First-principles data

At the HSE06 level, selenium on the germanium site (SeGe) in argutite (GeO2) (12.5% Se substitution) shows a calculated largest gap near EF of 2.851 eV and a calculated energy of the lowest unoccupied state relative to the highest occupied state of 2.851 eV. Experiment gives undoped GeO2 (rutile, P42/mnm) a band gap of 4.68 eV.
At the HSE06 level, Zn6S2SeTe3 (Cm, No. 8) shows a calculated largest gap near EF of 1.643 eV and a calculated energy of the lowest unoccupied state relative to the highest occupied state of 1.643 eV.
According to rMS-RPBEl, tantalum on the selenium site (TaSe) in AlAgSe2O8 (C2/m, No. 12) (1-in-8 replacement) has a calculated largest gap near EF of 2.003 eV and a calculated energy of the lowest unoccupied state relative to the highest occupied state of 0.000 eV.
According to r2SCAN, S substituting for Se in Ga3AlSeTe5 (Cm) (1 in 5) has a calculated largest gap near EF of 0.839 eV and a calculated energy of the lowest unoccupied state relative to the highest occupied state of 0.839 eV.
At the HLE16 level, barium on the lanthanum site (BaLa) in TaLaSr2O6 (P2_1/c, No. 14) (1-in-4 replacement) shows a calculated largest gap near EF of 2.168 eV and a calculated energy of the lowest unoccupied state relative to the highest occupied state of 0.000 eV.
According to PBEsol, Zr2Na4Ge4SO13 (P1, No. 1) has a calculated largest gap near EF of 3.377 eV and a calculated energy of the lowest unoccupied state relative to the highest occupied state of 3.377 eV.
According to CAM-B3LYP, carbon on the oxygen site (CO) (6-fold site) in ZrBaO3 (I4/mcm, No. 140) (16.7% C substitution) (remark: doubtful) has a calculated largest gap near EF of 3.653 eV and a calculated energy of the lowest unoccupied state relative to the highest occupied state of 3.653 eV. As measured, undoped ZrBaO3 (perovskite, Pm-3m) has a band gap of 5.0 eV (powder, optical spectroscopy).
According to HSE06, ordered LiCl0.5Br0.5 (P-4m2, No. 115) has a calculated largest gap near EF of 6.495 eV and a calculated energy of the lowest unoccupied state relative to the highest occupied state of 6.495 eV.
At the revPBE0 level, sulfur on the selenium site (SSe) (site 1 of 4) in YPSe4 (P-1, No. 2) (1-in-16 replacement) shows a calculated largest gap near EF of 2.826 eV and a calculated energy of the lowest unoccupied state relative to the highest occupied state of 2.826 eV.
At the HSE06 level, a neutral S vacancy (next to 2 Cd and 2 Ga) in AgCd2GaS2Se2 (Pm) (32-atom cell) shows a calculated largest gap near EF of 0.789 eV and a calculated energy of the lowest unoccupied state relative to the highest occupied state of 0.000 eV.
At the HSE06 level, a neutral Bi vacancy (site 2 of 3) in PbBi3Fe3TiO12 (P1) (40-atom cell) (remark: not the ground state) shows a calculated largest gap near EF of 0.804 eV, a calculated energy of the lowest unoccupied state relative to the highest occupied state of 0.804 eV, a total spin moment per cell of 27 μ_B and a maximum local spin moment of 3.944 μ_B.
According to r2SCAN, zinc on the aluminum site (ZnAl) (site 2 of 3) in ordered Ga0.25Al0.75As (P3m1, No. 156) (1-in-12 replacement) has a calculated largest gap near EF of 1.452 eV and a calculated energy of the lowest unoccupied state relative to the highest occupied state of 0.000 eV. When undoped Ga0.25Al0.75As (alloy, F-43m) is measured, the band gap is 2.0 eV (300 K, indirect, Schottky barrier photoresponse).
According to HSE06, MgSe (P4_2/mnm, No. 136) has a calculated largest gap near EF of 3.605 eV and a calculated energy of the lowest unoccupied state relative to the highest occupied state of 3.605 eV. Experimentally, MgSe (zinc blende, F-43m) has a band gap of 4.05 eV (300 K).
At the GW (G0W0 from r2SCAN) level, neutral interstitial oxygen (O(i)) in AlB4N5 (I-4, No. 82) (cell size N_atoms = 30) shows a calculated largest gap near EF of 5.649 eV and a calculated energy of the lowest unoccupied state relative to the highest occupied state of 5.649 eV.
At the r2SCAN level, MnFr3O4 (Imm2, No. 44) shows a calculated largest gap near EF of 1.971 eV and a calculated energy of the lowest unoccupied state relative to the highest occupied state of 1.971 eV.
According to HSE06, the neutral nitrogen vacancy (VN) (next to 2 Sc and 4 Y) in ScYN2 (Pmmm, No. 47) (cell size N_atoms = 24) has a calculated largest gap near EF of 0.711 eV and a calculated energy of the lowest unoccupied state relative to the highest occupied state of 0.000 eV.